First-principles data

## cubic spinel germanium nitride
DFT-r2SCAN results
calculated smallest direct gap: 2.672 eV

## SSeW (space group Pm, No. 6), (001)-plane biaxial strain: -1.2%
PBE+D3(BJ) results
calculated smallest direct gap: 1.089 eV
experimental value: SSeW (alloy, P63/mmc): optical gap 1.77 eV (1 layer, micro-photoluminescence peak)

## Zr2N2O (space group I4/mmm)
HSE06@PBE results
calculated smallest direct gap: 3.291 eV

## Ba2PbSnO6 (space group Fm-3m), on the lattice of Ba2TiSnO6
DFT-HSE06 results
calculated smallest direct gap: 1.643 eV

## ordered Hf0.5Zr0.5O2 (space group I-4m2, No. 119)
HSE06+D3(BJ)-ATM results
calculated smallest direct gap: 5.942 eV

## GeSe2 (space group I-42d)
DFT-PBEsol results
calculated smallest direct gap: 1.389 eV
experimental value: GeSe2 (P21/c): band gap 2.5 eV (crystalline)

## MoSSe (space group P-6m2, No. 187), -2.4% biaxial strain in (0001), no Poisson relaxation
DFT (LDA) results
calculated smallest direct gap: 1.214 eV

## MoS3TeW (space group P3m1, No. 156), (0001)-plane biaxial strain: -3%
PBE0@PBE results
calculated smallest direct gap: 2.223 eV

## Pt3S2Se3Te, ultrathin sheet, biaxial in-plane strain ε = +1%
PBE0@PBE results
calculated smallest direct gap: 2.765 eV

## sulvanite-type copper niobium sulfide
PBE0 results
calculated smallest direct gap: 3.874 eV

## BiGa2InO6 (space group R3, No. 146), applied [1-100]–[0001] shear of +2.4%
GLLB-SC results
calculated smallest direct gap: 3.957 eV

## Li3SbO4 (lithium orthoantimonate) (space group I4/mmm, No. 139), (001)-plane biaxial strain: +1.6%
HSEsol results
calculated smallest direct gap: 3.753 eV

## GeSi3 (space group R3m), +4.5% biaxial strain in the (0001) plane
DFT-PBEsol results
remark: doubtful: the gap is so narrow that the bands may be crossed or inverted
calculated smallest direct gap: 0.213 eV

## In5GaP6 (space group Pm), on the lattice of In5GaAs6
mBJ results
calculated smallest direct gap: 0.777 eV

## Ga2Ge4O11 (space group P-1)
r2SCAN+D3(BJ) results
calculated smallest direct gap: 2.546 eV

## BLiO4Pb (space group I-4, No. 82), using the LiBGeO4 cell parameters
HSEsol results
calculated smallest direct gap: 3.541 eV

## Ca2O6TiZr (space group P4/mmm, No. 123), using the Sr2ZrTiO6 cell parameters
DFT-r2SCAN results
calculated smallest direct gap: 2.369 eV

## Al2LuScSe6 (space group P21/c, No. 14)
DFT-HSE06 results
calculated smallest direct gap: 1.573 eV

## scotlandite (lead sulfite)
HSE06@PBE results
calculated smallest direct gap: 4.433 eV

## Ge2Sc2Te5 (space group P-3m1, No. 164), +1.5% biaxial strain in (0001), no Poisson relaxation
DFT-HSE06 results
calculated smallest direct gap: 1.102 eV

## CdF12Pt2Zn (space group P-1, No. 2), (001)-plane biaxial strain: -1.5%
HSE06@PBE results
calculated smallest direct gap: 4.091 eV

## ordered Sc0.5In0.5N (space group P4/mmm, No. 123), uniaxial [110] strain of -3%, laterally clamped
PW91 results
calculated smallest direct gap: 0.908 eV

## BrCs2IO6 (space group Cm, No. 8), -3% biaxial strain in (001), no Poisson relaxation
PBE0@PBE results
calculated smallest direct gap: 4.851 eV

## IMgPZn (space group P3m1, No. 156), under 4 GPa pressure
HSE06@PBE results
calculated smallest direct gap: 1.951 eV

## CsLiNb2O6 (space group P4/mmm)
DFT-r2SCAN results
calculated smallest direct gap: 1.899 eV

## cinnabar-type mercury telluride, +1% biaxial strain in (0001), no Poisson relaxation
DFT-HSE06 results
calculated smallest direct gap: 1.381 eV
experimental value: unstrained HgTe (zincblende, F-43m): band gap 0.0 eV (298 K, zero-gap, direct)

## wurtzite cadmium telluride
DFT-HSE06 results
calculated smallest direct gap: 1.437 eV
experimental value: CdTe (P63mc): band gap 1.47 eV (film, UV-Vis absorption)

## 2H-silicon carbide (space group P63mc, No. 186)
DFT-PBE results
calculated smallest direct gap: 3.924 eV
experimental value: SiC (3C, F-43m): smallest direct gap 6.0 eV (298 K)

## Al3InO8Zn2 (space group Cm, No. 8)
HSE06@PBE results
calculated smallest direct gap: 3.949 eV

## WMoS3Se (space group P3m1), +0.8% biaxial strain in the (0001) plane
GLLB-SC results
calculated smallest direct gap: 0.786 eV

## CsLuC2O6 (space group C2/c)
DFT-PBE results
calculated smallest direct gap: 4.506 eV

## Bi4BrCl3O4 (space group Amm2, No. 38), (001)-plane biaxial strain: +1.5%
PBE+D3(BJ) results
calculated smallest direct gap: 2.448 eV